DFT results

## HfZrCN [R3m]
LDA results
density of states within about 0.4 eV of the Fermi energy: 0.243 states/eV per atom

## 1T-SnSe2 [P-3m1, #164], ultrathin sheet, 1 ML
MS2 results
remark: doubtful: it includes the strain energy of another functional's geometry
heat of formation: -0.40 eV atom⁻¹

## PbAl (100) [C2/m, #12], thickness t = 15.8 Å
GGA-PBE results
work function φ: 3.88 eV

## Cd4BeSe2Te3 (010) [Cm, #8], thickness t = 8.6 Å
MACE-MPA-0 (machine-learned potential) results
surface energy γ: 0.18 J m⁻²

## Al2InN3 [P3m1, #156], neutral fluorine interstitial defect, 36-atom simulation cell
vdW-DF-C09 results
remark: doubtful
net magnetic moment of the simulation cell (spin only): 0.000 μ_B
maximum atom-resolved spin moment: 0.000 μ_B

## B1 BaS, neutral barium monovacancy, 32-atom simulation cell
r²SCANh results
theoretical width of the largest electronic gap close to E_F: 2.643 eV
net magnetic moment of the simulation cell (spin only): 2 μ_B
maximum atom-resolved spin moment: 0.162 μ_B
measured: undoped BaS (Fm-3m): band gap 3.78 eV

## Ta2TiSi6 (001) [C222, #21], thickness t = 19.7 Å
GGA-PBEsol results
theoretical energy band gap: 0.00 eV

## Ti4CN [I-4m2, #119]
r²SCAN results
density of states within about 0.2 eV of the Fermi energy: 0.469 states/eV per atom

## LaPdGa3 [I-4m2], (100) surface, 4.2 Å film
LDA results
mean nearest-neighbour (NN) spacing: 2.573 angstrom
film thickness (nucleus to nucleus): 2.760 angstrom
shortest interatomic distance d_min: 2.444 angstrom

## ZnGePAs [R3m, #160], aluminum substitutional on zinc, 1/7 substitution
LDA results
substitution energy E_sub: -0.63 eV

## ferroelectric orthorhombic ZrO2 (100), thickness t = 7.9 Å
GGA-PBEsol results
remark: doubtful: a label or description may not fit the structure that was computed
mean nearest-neighbour (NN) spacing: 2.018 angstrom
film thickness (nucleus to nucleus): 7.158 angstrom
shortest interatomic distance d_min: 2.012 angstrom

## NiCoHfSi2 [C2/m, #12]
r²SCAN results
density of states within about 0.4 eV of the Fermi energy: 0.586 states/eV per atom

## ordered InTe0.5Se0.5 [P3m1, #156], ultrathin sheet, 1 ML
r²SCAN+D3(BJ) results
cleavage energy: 0.25 J m⁻²

## ordered InSe0.5S0.5 [P6_3mc, #186]
PBE+D3(BJ) results
cell parameter a: 3.945 angstrom
cell length c: 16.42 angstrom

## ordered In0.4Al0.6Sb [Cm, #8], lead substitutional on aluminum (site 1 of 3), 1/9 substitution
PET-OMat-S+D3(BJ) (machine-learned potential) results
substitution energy E_sub: 0.82 eV

## ordered Sn0.5Ge0.5O2 [I4_1/a, #88], indium substitutional on germanium, 25% In substitution
GGA-PBE results
remark: doubtful
net magnetic moment of the simulation cell (spin only): 1 μ_B

## In3Ga5N8 [P3m1]
GGA-PBE results
cell parameter a: 3.351 angstrom
cell length c: 21.97 angstrom

## Hf3Rh3SiGe2 [P-6]
vdW-DF-cx results
remark: doubtful: it includes the strain energy of another functional's geometry
mixing energy relative to HfRhGe and HfRhSi in the P-62m structure: -0.856 meV/atom

## B4P3N [Cm, #8]
LDA results
bulk modulus K: 199 GPa

## MnCsI3 [P6_3/mmc, #194]
GGA-PBE results
cell parameter a: 8.379 angstrom
cell length c: 6.961 angstrom
measured: a = 8.19, c = 6.958 Å (diffraction)

## chalcopyrite CdGeAs2 [I-42d], (110) surface, 6.3 Å film
HSE06+D3(BJ) results
electron affinity χ: 4.62 eV

## SiP, neutral phosphorus monovacancy (site 1 of 3) in a sheet, 36-atom simulation cell
GGA-PBEsol results
height difference Δz between the highest and lowest atoms: 4.821 angstrom
mean outward displacement of first-shell atoms from the defect site: -0.164 angstrom
displacement d_max of the most displaced host atom: 0.421 angstrom

## ZrSSe [C2/m, #12], neutral sulfur on the selenium site, 36-atom simulation cell
HSE06@PBE results
theoretical width of the largest electronic gap close to E_F: 1.560 eV
theoretical gap between the highest occupied and lowest unoccupied levels: 1.560 eV
measured: ZrSSe (P-3m1): band gap 1.46 eV (single crystal, n-type, approximate)

## ZrGeTe [P4/nmm, #129]
GGA-PBEsol results
cell parameter a: 3.843 angstrom
cell length c: 8.562 angstrom
measured: a = 3.866, c = 8.599 Å (tetragonal ZrSiS-type, single crystal, X-ray diffraction)